First-principles data

GGA-PBE run on cobaltic fluoride (R-3c, #167) finished: spin polarization around the Fermi energy = -58.42 %
GGA-PBEsol run on Co8BN (P-42m, #111) finished: crystallographic density D_x = 8.054 g/cc, average distance from each atom to its closest neighbor = 1.777 Å, lattice parameter along the a axis = 3.802 Å, cell parameter along the c axis = 7.080 Å, avg. NN distance at the B site (4 neighbors) = 1.821 Å
GGA-PBEsol run on ordered LiTa0.5Nb0.5O3 (R-3, #148), -4.5% (0001) biaxial strain finished: total energy per atom referenced to zero strain = 36.48 meV/atom, mean in-plane normal stress in the tension-positive convention = -12.43 GPa
GW (G0W0@PBE) run on 4H-zinc monosulfide, -4.5% (0001) biaxial strain finished: computed minimum direct band gap = 3.065 eV [expt.: unstrained ZnS (4H, P63mc): band gap 3.85 eV]
GGA-PBEsol run on V3Al (Pm-3n) finished: minimum optical phonon frequency ω_min at the Γ point (imaginary modes negative) = 40.17 1/cm
DFT-LDA run on hcp columbium finished: near-Fermi-level density of states (DOS, window half-width ≈ 0.2 eV) = 1.415 states/eV per atom, average Fermi velocity = 4.719 10⁵ m/s
GGA-PBE run on AlW3 (R-3m, #166) finished: mean atomic volume = 15.8 A^3/atom
GGA-PBEsol run on zinc-blende ZnTe (remark: doubtful) finished: mean electronic dielectric constant ε_∞ = 9.095 [expt.: electronic permittivity 7.28 (300 K)]
SevenNet-l3i5 (machine-learned potential) run on CaZn3O4 (R3m, #160), -2.4% uniaxial deformation along [11-20] finished: mean atomic volume = 13.5 A^3/atom
r²SCAN run on ordered MoS1.5Te0.5 (P3m1, #156) finished: computed band-gap energy = 0.19 eV
GGA-PBEsol run on Hf5SiN8 (R-3m, #166), at 5 GPa finished: volumetric change = -2.086 %
r²SCAN run on FeRu (Fd-3m, #227) (remark: not the ground state; doubtful: it includes the strain energy of another functional's geometry) finished: formation enthalpy = 0.24 eV per atom
GGA-PBEsol run on ordered Mg0.75Zn0.25O (Cmmm, #65), -1.6% uniaxial deformation along [010] finished: minimum optical phonon frequency ω_min at the Γ point (imaginary modes negative) = 145.2 1/cm
GGA-PBEsol run on PbSi2 (P3m1, #156) finished: stiffness matrix element C33 = 114.7 GPa, stiffness matrix element C44 = 29.52 GPa, Hill-averaged Poisson ratio = 0.263, polycrystalline longitudinal sound velocity = 4.218 km s⁻¹, shear sound speed (polycrystalline) = 2.391 km s⁻¹, Θ_D (elastic) = 267.2 K
GGA-PBEsol run on Re2MoO9 (P-3m1, #164) finished: mean atomic volume = 13.4 A^3/atom
GGA-PBE run on CdMnSe2 (R3m, #160) (remark: not the ground state; without LO-TO splitting) finished: maximum zone-center phonon frequency (no LO-TO splitting) = 205 1/cm
PBE+U run on CaNi2B2O6 (I-42m, #121) finished: formation enthalpy = -2.37 eV per atom
GGA-PBEsol run on LiC (I41/acd, #142) finished: crystallographic density D_x = 1.369 g/cc, average distance from each atom to its closest neighbor = 1.725 Å, lattice parameter along the a axis = 5.933 Å, cell parameter along the c axis = 10.45 Å, avg. NN distance at the Li site (6 neighbors) = 2.295 Å [expt.: LiC (orthorhombic, Immm): density 1.3 g/cm³]
GLLB-SC run on GaPSe4 (I-4, #82), -3.6% (001) biaxial strain, out-of-plane dimension fixed finished: electron effective mass = 0.64 mₑ
PW91 run on K3SbTe4 (R3c, #161), -1.6% uniaxial deformation along [11-20] finished: computed band-gap energy = 0.35 eV
DFT-LDA run on Ni5Al3 (Cmmm), -1% biaxial strain in the (001) plane finished: mean atomic volume = 10.8 A^3/atom
GFN1-xTB (tight binding) run on Ga2Al5As7 (C2, #5), -1.5% (100) biaxial strain finished: total energy per atom referenced to zero strain = 2.909 meV/atom, mean in-plane normal stress in the tension-positive convention = -1.420 GPa
CHGNet 0.3.0 (machine-learned potential) run on cubic perovskite SrNbO3 (Pm-3m) finished: mean atomic volume = 13.7 A^3/atom [expt.: SrNbO3 (Pnma): volume 13.07 Å³/atom (diffraction)]
PET-OMAD-S+D3(BJ) (machine-learned potential) run on beta-trisilicon tetranitride, +2.25% uniaxial deformation along [0001] finished: total energy per atom referenced to zero strain = 7.358 meV/atom, uniaxial stress σ (positive in tension) = 9.878 GPa
GGA-PBEsol run on Mg2ZrTiO6 (Pmm2) finished: mean atomic volume = 13.1 A^3/atom
rev-vdW-DF2 run on GaBNSb (Pmm2, #25), at 3 GPa finished: near-Fermi-level density of states (DOS, window half-width ≈ 0.2 eV) = 0.242 states/eV per atom
r²SCAN+D3(BJ) run on indium metal (Im-3m, #229) finished: near-Fermi-level density of states (DOS, window half-width ≈ 0.2 eV) = 0.432 states/eV per atom, average Fermi velocity = 16.30 10⁵ m/s, stiffness matrix element C11 = 39.65 GPa, stiffness matrix element C12 = 46.72 GPa, stiffness matrix element C44 = 9.04 GPa
WC run on ordered Hf0.5Zr0.25Ti0.25O2 (Pmm2, #25) finished: computed band-gap energy = 2.71 eV
MACE-MPA-0 (machine-learned potential) run on Ge2Pb3C3Sn2 (P3m1, #156) finished: minimum optical phonon frequency ω_min at the Γ point (imaginary modes negative) = 11.65 1/cm
MACE-MPA-0 (machine-learned potential) run on TaNO (C2/m), -0.8% uniaxial strain along [001] finished: mean atomic volume = 13.8 A^3/atom [expt.: unstrained TaNO (C2/m): volume 13.51 Å³/atom (diffraction)]
MACE-MPA-0 (machine-learned potential) run on c-boron monophosphide, -2.4% (110) biaxial strain finished: total energy per atom referenced to zero strain = 15.22 meV/atom, mean in-plane normal stress in the tension-positive convention = -8.969 GPa
GGA-PBE run on Na3Bi2PS6 (P-3m1, #164) finished: crystallographic density D_x = 4.343 g/cc, average distance from each atom to its closest neighbor = 2.790 Å, lattice parameter along the a axis = 3.932 Å, cell parameter along the c axis = 20.29 Å, avg. NN distance at the Na site (6 neighbors) = 2.920 Å